Computed values

We ran r²SCAN on VCo3 (#194) and found that its volume is 10.8 Å³ per atom. In the lab, VCo3 (P6/mmm) shows a volume of 11.21 Å³/atom (diffraction). We ran LDA on K2Au2SnS4 (#2) and found that its volume is 24.8 Å³ per atom. In the lab, K2Au2SnS4 (P-1) shows a volume of 26.85 Å³/atom (diffraction). We ran GGA-PBEsol on B3 AlSb and found that its volume is 29.2 Å³ per atom. In experiments on it, the volume is 28.86 Å³/atom (diffraction). We ran optB86b-vdW on Cs2CdGe3Se8 (P212121) and found that its volume is 30.9 Å³ per atom. As measured, Cs2CdGe3Se8 (P212121) has a volume of 31.10 Å³/atom (293 K, diffraction).